Calculated properties

Compound  Symmetry  Theory  Remark  Result  measured
Hg2GeS4  I-42m  HSE  -  theoretical smallest valence-to-conduction band separation at the same k-point 2.06 eV; bandgap calculated with spin–orbit coupling (SOC) 2.03 eV; density ρ 5.56 g/cm^3; formation energy ΔEcp relative to the most competing phases -1 meV atom⁻¹  -
yttrium molybdate (Y2Mo3O12)  Pba2  r²SCANh  -  theoretical smallest valence-to-conduction band separation at the same k-point 4.89 eV; density ρ 3.88 g/cm^3; formation energy ΔEcp relative to the most competing phases -11 meV atom⁻¹  Y2Mo3O12 (tetragonal, P-421m): density 4.79 g/cm³
strontianite (SrCO3)  Pnma  HSE  -  theoretical smallest valence-to-conduction band separation at the same k-point 6.46 eV  -
Zn3Al2Te6  R3  HSE  -  theoretical smallest valence-to-conduction band separation at the same k-point 2.46 eV  -
PbGa2Te2Se2  Cccm  HSE  -  theoretical smallest valence-to-conduction band separation at the same k-point 1.98 eV  -
Ba2GeTe2Se2  P2_1/m  HSE  -  theoretical smallest valence-to-conduction band separation at the same k-point 1.57 eV; bandgap calculated with spin–orbit coupling (SOC) 1.40 eV  -
roterbärite (BiCuPdSe3)  -  HSE  -  theoretical smallest valence-to-conduction band separation at the same k-point 1.06 eV  -
NdTa3O9  P2_1/m  r²SCAN  4f levels left out  theoretical smallest valence-to-conduction band separation at the same k-point 3.95 eV  -
RbCdGeAs2  P-1  HSE  -  theoretical smallest valence-to-conduction band separation at the same k-point 1.44 eV  -
BiGa2S4  P4/nnc  HSEsol  -  theoretical smallest valence-to-conduction band separation at the same k-point 3.38 eV; bandgap calculated with spin–orbit coupling (SOC) 2.40 eV; density ρ 4.72 g/cm^3; formation energy ΔEcp relative to the most competing phases -30 meV atom⁻¹  -
KInCr2O8  C2/m  HSE  -  theoretical smallest valence-to-conduction band separation at the same k-point 4.06 eV  -
magnesium gallium sulfide (MgGa2S4)  C2/c  HSE  -  theoretical smallest valence-to-conduction band separation at the same k-point 3.22 eV  -
Zr3SiO8  I-42m  HSE  -  theoretical smallest valence-to-conduction band separation at the same k-point 5.91 eV; density ρ 5.59 g/cm^3; formation energy ΔEcp relative to the most competing phases 55 meV atom⁻¹  -
OsSbTe  P2_1/c  HSE  -  theoretical smallest valence-to-conduction band separation at the same k-point 1.79 eV  -
MgMnTe2  I-42d  HSE  -  theoretical smallest valence-to-conduction band separation at the same k-point 3.32 eV  -
LiGe3SbTe5  Cm  HSE  -  theoretical smallest valence-to-conduction band separation at the same k-point 1.00 eV; bandgap calculated with spin–orbit coupling (SOC) 0.62 eV  -
PrGeO  R-3m  HSE  4f levels left out  theoretical smallest valence-to-conduction band separation at the same k-point 1.34 eV; bandgap calculated with spin–orbit coupling (SOC) 1.19 eV  -
Ba3Pt2O7  Cc  HSE  -  theoretical smallest valence-to-conduction band separation at the same k-point 0.68 eV  -
Mn2InCr3Se8  R-3m  HSE  -  theoretical smallest valence-to-conduction band separation at the same k-point 1.49 eV  -
AgSbSe  Pnma  r²SCAN  -  theoretical smallest valence-to-conduction band separation at the same k-point 0.18 eV  -
germanium(II) sulfide (GeS)  Cmc2_1  HSE  -  theoretical smallest valence-to-conduction band separation at the same k-point 1.54 eV  GeS (Pnma): smallest direct gap 1.7 eV (single crystal, 20 K, photoreflectance)
MgPtAu2O4  P2/m  HSE  -  theoretical smallest valence-to-conduction band separation at the same k-point 1.57 eV; bandgap calculated with spin–orbit coupling (SOC) 0.83 eV; density ρ 11.03 g/cm^3; formation energy ΔEcp relative to the most competing phases -10 meV atom⁻¹  -
Zn4TeSe2S  I-42m  HSE  -  theoretical smallest valence-to-conduction band separation at the same k-point 2.47 eV  -
LuGaN2  Pna2_1  HSE  -  theoretical smallest valence-to-conduction band separation at the same k-point 3.62 eV; density ρ 8.20 g/cm^3; formation energy ΔEcp relative to the most competing phases 180 meV atom⁻¹  -
Mg4SiS6  Cc  HSE  -  theoretical smallest valence-to-conduction band separation at the same k-point 3.82 eV; density ρ 2.22 g/cm^3; formation energy ΔEcp relative to the most competing phases 38 meV atom⁻¹  -
Ca3Al2As4  C2/c  HSE  -  theoretical smallest valence-to-conduction band separation at the same k-point 1.69 eV  -
TlAg6F12  R-3  HSE  -  theoretical smallest valence-to-conduction band separation at the same k-point 0.34 eV  -
Mg2HgZn2S5  I-4m2  HSE  -  theoretical smallest valence-to-conduction band separation at the same k-point 2.72 eV  -
scheelite-type BaWO4  I41/a  B3LYP  -  theoretical smallest valence-to-conduction band separation at the same k-point 6.65 eV; bandgap calculated with spin–orbit coupling (SOC) 6.59 eV; density ρ 6.08 g/cm^3; formation energy ΔEcp relative to the most competing phases -156 meV atom⁻¹  density 6.35 g/cm³ (tetragonal)
MgZn3O4  Pmn2_1  HSE  -  theoretical smallest valence-to-conduction band separation at the same k-point 3.23 eV  MgZn3O4 (alloy, P63mc): band gap 3.83 eV (film, optical absorption)
La3SbN2  Pmmn  HSE  -  theoretical smallest valence-to-conduction band separation at the same k-point 0.18 eV  -
BaCdPF  P4/nmm  HSE  -  theoretical smallest valence-to-conduction band separation at the same k-point 1.87 eV  -